Computed values

formula & space group & system & measured & method & result \\
\hline
Cu2 Ge1 O3 & #44 & - & - & PET-MAD-S 1.6 (machine-learned potential) & lowest zone-centre optic mode frequency (negative when imaginary) -67.28 cm-1 \\
Cd6 S3 Se2 Te1 & #12 & - & - & DFT-PBEsol & calculated E$_g$ 0.00 eV \\
Al1 Ga2 Zr1 & #119 & - & - & hybrid DFT (HSE06) & lowest zone-centre optic mode frequency (negative when imaginary) 70.51 cm-1 \\
Zr3Ti3CuSe2 & P-62m & - & - & SevenNet-0 (machine-learned potential) & lowest zone-centre optic mode frequency (negative when imaginary) 58.93 cm-1 \\
C1 Si1 & #44 & - & C1 Si1 (27-layer polytype, R3m): volume 10.34 Å³/atom (diffraction) & PET-OMat-S (machine-learned potential) & average volume per atom 11.0 Å^3/atom \\
Ca3 Cu2 Mg2 P4 & #164 & - & - & MACE-MPA-0 (machine-learned potential) & bulk modulus 68 GPa \\
Ba2 O6 Rh1 V1 & #225 & - & - & WC & calculated lowest direct bandgap 0.232 eV \\
InGa2Al3As4Sb2 & Cm & +1.5% uniaxial strain along [100] & - & PET-OMAD-S (machine-learned potential) & strain energy 1.418 meV/atom; uniaxial stress (+ tensile, − compressive) 1.171 GPa \\